Simulation summary

Compound; Space group; Case; Method; Result; measured
triclinic BaAg2GeSSe3; #1; -2% axial strain in the [100] direction; evGW0@r2SCAN; calculated minimum vertical band gap 1.651 eV; -
Sr3V2O8; R-3m; -3.6% biaxial strain in the (0001) plane; PBEsol; "E_strain 16.22 meV/atom; mean in-plane stress σ∥ (positive = tensile) -5.578 GPa"; -
tetragonal Ti3In; #139; +1% axial strain in the [001] direction; HSE06; calculated bandgap 0.0 eV; -
tetragonal ordered BaZr0.5Hf0.5O3; #123; -; r²SCAN; E_f -3.7 eV atom⁻¹; -
monoclinic Ca3La3As2PS3; #8; -; PBEsol; volume 26 Å³ per atom; -
Ba; Im-3m; +1.5% biaxial strain in the (001) plane; PBEsol; "e-ph resistivity at 300 K (I ∥ ab) 31.03 μΩ cm; phonon-limited resistivity along the c axis at 300 K 31.43 μΩ cm; total EPC strength λ 0.269; electron mean free path λ (300 K) 9.289 nm"; unstrained Ba (Im-3m): resistivity 36 μΩ cm (293 K), resistivity 33.2 μΩ cm (polycrystal, 293 K, handbook value)
cubic MoGe; #198; -; HSE06; D(E) averaged from about 0.2 eV below to about 0.2 eV above EF 0.511 states/eV per atom; -
tetragonal Mg2SbH; #129; -; r²SCAN; volume 18 Å³ per atom; -